Calculated properties

Q: What does HSE06 give for Na2PdS2 in Cmc21?
A: The computed largest eigenvalue gap in the neighborhood of the Fermi level is 2.047 eV and the computed electronic gap between occupied and empty levels is 2.047 eV.

Task: estimate the evGW0@r²SCAN result for In$_3$AlP$_2$Sb$_2$ in No. 42.
Answer: computed largest eigenvalue gap in the neighborhood of the Fermi level 0.509 eV and computed electronic gap between occupied and empty levels 0.509 eV

Q: What does r²SCAN+rVV10 give for neutral V$_{\mathrm{O}}$ in BaP$_2$O$_4$H$_4$ in No. 68 (44-atom cell)?
A: The computed largest eigenvalue gap in the neighborhood of the Fermi level is 3.882 eV and the computed electronic gap between occupied and empty levels is 3.882 eV.

Task: estimate the HSE06 result for Zr$_{\mathrm{Hf}}$ in GeHfO$_3$ in No. 160 (1 in 9).
Answer: computed largest eigenvalue gap in the neighborhood of the Fermi level 4.743 eV and computed electronic gap between occupied and empty levels 4.743 eV

Task: estimate the PBEsol result for Al6PAs3Sb2 in Pm.
Answer: computed largest eigenvalue gap in the neighborhood of the Fermi level 0.715 eV and computed electronic gap between occupied and empty levels 0.715 eV

Task: estimate the HSE06 result for SrBi2S4 in Cmcm.
Answer: computed largest eigenvalue gap in the neighborhood of the Fermi level 1.576 eV and computed electronic gap between occupied and empty levels 1.576 eV

Q: What does RS-DDH give for neutral V$_{\mathrm{Cd}}$ (site 1 of 3) in PbCd$_3$Se$_2$Te$_2$ in No. 6 (32-atom cell)?
A: The computed largest eigenvalue gap in the neighborhood of the Fermi level is 1.404 eV and the computed electronic gap between occupied and empty levels is 1.404 eV.

Q: What does r²SCAN give for neutral V$_{\mathrm{Sb}}$ (site 3 of 5) in Al$_6$AsSb$_5$ in No. 8 (48-atom cell)?
A: The computed largest eigenvalue gap in the neighborhood of the Fermi level is 0.363 eV and the computed electronic gap between occupied and empty levels is 0.000 eV.

Task: estimate the r²SCAN result for P$_{\mathrm{O}}$ (2-fold site) in wolframite-type indium vanadate in No. 13 (3.12% P) (remark: doubtful: the cells may differ in a second way, such as a distortion that only some of them made, so their differences needn't come from the stated change).
Answer: computed largest eigenvalue gap in the neighborhood of the Fermi level 0.807 eV and computed electronic gap between occupied and empty levels 0.492 eV

Q: What does HSE06 give for Mo$_{\mathrm{Ta}}$ in monoclinic lanthanum tantalate (1 in 4)?
A: The computed largest eigenvalue gap in the neighborhood of the Fermi level is 1.914 eV, the computed electronic gap between occupied and empty levels is 1.881 eV, the total magnetization of the cell is 1 μB and the highest spin magnetic moment among all atomic sites is 0.817 μB.

Task: estimate the HSE06 result for Cd$_{\mathrm{Si}}$ in FeSi-type ruthenium monosilicide (1 in 16).
Answer: computed largest eigenvalue gap in the neighborhood of the Fermi level 0.438 eV and computed electronic gap between occupied and empty levels 0.000 eV
Experiment gives undoped RuSi (P213) a band gap of 0.31 eV (activated resistivity).

Task: estimate the HSEsol result for half-Heusler ScNiBi in F-43m.
Answer: computed largest eigenvalue gap in the neighborhood of the Fermi level 0.277 eV and computed electronic gap between occupied and empty levels 0.277 eV

Task: estimate the PBEsol0 result for Cd$_4$HgS$_3$Te$_2$ in No. 8.
Answer: computed largest eigenvalue gap in the neighborhood of the Fermi level 0.927 eV and computed electronic gap between occupied and empty levels 0.927 eV

Q: What does HSE06 give for neutral V$_{\mathrm{Sc}}$ (4-fold site) in YSc$_4$CuS$_8$ in No. 160 (28-atom cell)?
A: The computed largest eigenvalue gap in the neighborhood of the Fermi level is 2.200 eV and the computed electronic gap between occupied and empty levels is 0.000 eV.

Task: estimate the PBEsol result for Se$_{\mathrm{Br}}$ (site 1 of 4) in cesium tetrabromothallate(III) in No. 19 (3.12% Se) (remark: doubtful).
Answer: computed largest eigenvalue gap in the neighborhood of the Fermi level 0.383 eV

Task: estimate the r²SCAN+rVV10 result for Sb$_{\mathrm{Ge}}$ (site 6 of 8) in Ge$_8$SSe$_5$Te$_2$ in No. 6 (1 in 16).
Answer: computed largest eigenvalue gap in the neighborhood of the Fermi level 0.413 eV and computed electronic gap between occupied and empty levels 0.000 eV

Q: What does PBEsol give for Ir substituting for Ta in Li7TaO6 in R3 (1 in 4)?
A: The computed largest eigenvalue gap in the neighborhood of the Fermi level is 2.593 eV and the computed electronic gap between occupied and empty levels is 0.000 eV.

Task: estimate the LDA result for Co$_{\mathrm{Li}}$ in K$_2$LiSb in No. 63 (1 in 8) (remark: doubtful).
Answer: computed largest eigenvalue gap in the neighborhood of the Fermi level 0.550 eV

Task: estimate the HSE06 result for Cu$_{\mathrm{Ag}}$ in AgAuS$_2$ in No. 2 (1 in 9).
Answer: computed largest eigenvalue gap in the neighborhood of the Fermi level 0.638 eV and computed electronic gap between occupied and empty levels 0.638 eV

Task: estimate the r²SCAN+D3(BJ)-ATM result for GaAl$_5$P$_5$As in No. 6.
Answer: computed largest eigenvalue gap in the neighborhood of the Fermi level 1.737 eV and computed electronic gap between occupied and empty levels 1.737 eV

Task: estimate the HSE06 result for neutral Al$_{\mathrm{Ga}}$ (next to 3 P and 1 Sb) in Ga$_4$Al$_2$P$_3$Sb$_3$ in No. 6 (24-atom cell).
Answer: computed largest eigenvalue gap in the neighborhood of the Fermi level 0.593 eV and computed electronic gap between occupied and empty levels 0.593 eV

Q: What does DD-PBE0 give for N substituting for O in Cs2OsO2F4 in I4/mmm (1 in 8) (remark: doubtful)?
A: The computed largest eigenvalue gap in the neighborhood of the Fermi level is 4.707 eV, the computed electronic gap between occupied and empty levels is 4.707 eV, the total magnetization of the cell is 1 μB and the highest spin magnetic moment among all atomic sites is 1.237 μB.

Task: estimate the AK13 result for neutral O$_{\mathrm{i}}$ in Cd$_7$ZnSe$_5$Te$_3$ in No. 156 (48-atom cell).
Answer: computed largest eigenvalue gap in the neighborhood of the Fermi level 1.349 eV and computed electronic gap between occupied and empty levels 1.349 eV

Q: What does HSE06+SOC give for BaSi$_4$O$_9$ in No. 188?
A: The computed largest eigenvalue gap in the neighborhood of the Fermi level is 6.218 eV and the computed electronic gap between occupied and empty levels is 6.218 eV.

Q: What does HSE06 give for As substituting for S (site 2 of 2) in Sr5S4Se in C2/m (1 in 12)?
A: The computed largest eigenvalue gap in the neighborhood of the Fermi level is 1.548 eV, the computed electronic gap between occupied and empty levels is 1.148 eV and the total magnetization of the cell is 1 μB.

Task: estimate the DD-RSH-CAM result for a neutral Ge vacancy (site 4 of 4) in Ge4SSe3 in Pc (32-atom cell).
Answer: computed largest eigenvalue gap in the neighborhood of the Fermi level 0.801 eV and computed electronic gap between occupied and empty levels 0.581 eV
In experiments on GeS0.25Se0.75 (alloy, Pnma), the band gap is 1.27 eV (nanostructure, diffuse reflectance).

Task: estimate the PBEsol result for mercury incorporated on the scandium sublattice (site 1 of 4) in monoclinic HfO<sub>10</sub>Sc<sub>4</sub>Ti in Cm (substitution level 1/12).
Answer: computed largest eigenvalue gap in the neighborhood of the Fermi level 2.652 eV and computed electronic gap between occupied and empty levels 0.259 eV

Q: What does HSE06 give for Zn$_{\mathrm{Ga}}$ (site 4 of 5) in InGa$_5$P$_4$As$_2$ in No. 8 (1 in 15)?
A: The computed largest eigenvalue gap in the neighborhood of the Fermi level is 1.634 eV and the computed electronic gap between occupied and empty levels is 0.000 eV.

Q: What does HSE06 give for magnesium orthogermanate in No. 141?
A: The computed largest eigenvalue gap in the neighborhood of the Fermi level is 5.211 eV and the computed electronic gap between occupied and empty levels is 5.211 eV.
Experimentally, Mg2GeO4 (spinel, Fd-3m) has an optical gap of 5.1 eV (film, spectroscopic ellipsometry).

Q: What does HSE06 give for Ag$_{\mathrm{Mg}}$ (6-fold site) in majindeite (Mg$_2$Mo$_3$O$_8$) (1 in 4) (remark: doubtful: a label or description may not fit the structure that was computed)?
A: The computed largest eigenvalue gap in the neighborhood of the Fermi level is 1.414 eV and the computed electronic gap between occupied and empty levels is 0.000 eV.

Task: estimate the DD-RSH-CAM result for MoBiF$_6$ in No. 148.
Answer: computed largest eigenvalue gap in the neighborhood of the Fermi level 5.883 eV, computed electronic gap between occupied and empty levels 5.883 eV and highest spin magnetic moment among all atomic sites 2.683 μB

Q: What does SCAN+rVV10 give for zinc telluride in No. 181?
A: The computed largest eigenvalue gap in the neighborhood of the Fermi level is 0.663 eV and the computed electronic gap between occupied and empty levels is 0.663 eV.
In the lab, ZnTe (zincblende, F-43m) shows a band gap of 2.3 eV.